Computed values

rev-vdW-DF2 run on Ge₂SSe [Pmc2₁], two-dimensional structure, 2-layer slab (remark: doubtful) finished: ionization potential = 4.91 eV; vs measured: Ge2SSe (alloy, Pnma): ionisation energy 5.6 eV (XPS)
HSE06@PBE run on plumbous bromide (PbBr₂) [P6₃mc], two-dimensional structure, 2-layer slab finished: ionization potential = 7.54 eV
PBEsol+D3 run on InGa2Al3Te6, neutral Te vacancy (next to 3 Al) in a sheet, 36-atom cell (remark: doubtful) finished: ionization potential = 5.06 eV
RPBE+D3 run on silver monochloride (AgCl) [P6₃mc], (101̄0)-oriented surface, 7.3 Å slab finished: ionization potential = 6.10 eV; vs measured: AgCl (Fm-3m): ionisation energy 7.55 eV (UPS)
HSE run on IrSbS [Pmn2₁], (1 0 0)-oriented surface, 3.8 Å slab finished: ionization potential = 5.10 eV
PBEsol+D3(BJ) run on In2TeSe [R3m], sheet, 1 layer (remark: doubtful) finished: ionization potential = 4.86 eV
PBE+D3 run on CaFCl, sheet (remark: doubtful) finished: ionization potential = 6.32 eV
r²SCAN run on CdZnSeTe [R3m], (112̄0)-oriented surface, 19.7 Å slab finished: ionization potential = 5.69 eV